We ran DFT-r2SCAN on As1 Mn1 Tl1 [P4/nmm, no. 129] and found that its cell volume per atom is 24.5 Å^3/atom. When Cr2 V1 W1 [F4̄3m, no. 216] is calculated with DFT-r2SCAN, the cell volume per atom is 13.4 Å^3/atom. When LiGeSe [C2/c] is calculated with r2SCAN+rVV10, the cell volume per atom is 21.7 Å^3/atom. We ran DFT-r2SCAN on Ag4 Ba2 O3 [Cmcm, no. 63] and found that its cell volume per atom is 18.2 Å^3/atom. We ran DFT-r2SCAN on Ti4Ru3Cu3 [P4/mmm] (no spin) and found that its cell volume per atom is 13.8 Å^3/atom. When Mn1 N2 [Fd3̄m, no. 227] is calculated with DFT-r2SCAN, the cell volume per atom is 19.5 Å^3/atom. When Mo2 O6 Sn1 [Pbcn, no. 60] is calculated with r2SCAN+U+rVV10, the cell volume per atom is 11.6 Å^3/atom. We ran r2SCAN+rVV10 on As6 Ge3 S1 [P2₁/c, no. 14] and found that its cell volume per atom is 24.3 Å^3/atom. When Al3 Fe2 Si1 [Fd3̄m, no. 227] is calculated with DFT-r2SCAN, the cell volume per atom is 12.9 Å^3/atom. We ran DFT-r2SCAN on CsNa2YBi2 [P-4] and found that its cell volume per atom is 39.5 Å^3/atom. When Ga2 Mn3 Si4 [Cmcm, no. 63] is calculated with DFT-r2SCAN, the cell volume per atom is 12.9 Å^3/atom. Experimentally, Mn2 O3 (Ia-3) has a volume of 10.45 Å³/atom (diffraction). We ran r2SCAN+U on Mn2 O3 [C2/c, no. 15] and found that its cell volume per atom is 10.3 Å^3/atom. When Fe1 Lu4 O10 Sb1 [Pm, no. 6] is calculated with r2SCAN+U, the cell volume per atom is 12.5 Å^3/atom. We ran r2SCAN+U+rVV10 on Fe1 I1 [F4̄3m, no. 216] and found that its cell volume per atom is 29.5 Å^3/atom. We ran DFT-r2SCAN on Al1 Cu5 O4 [P4/mmm, no. 123] and found that its cell volume per atom is 10.8 Å^3/atom. We ran DFT-r2SCAN on Ir6Ge [C2/m] and found that its cell volume per atom is 14.7 Å^3/atom.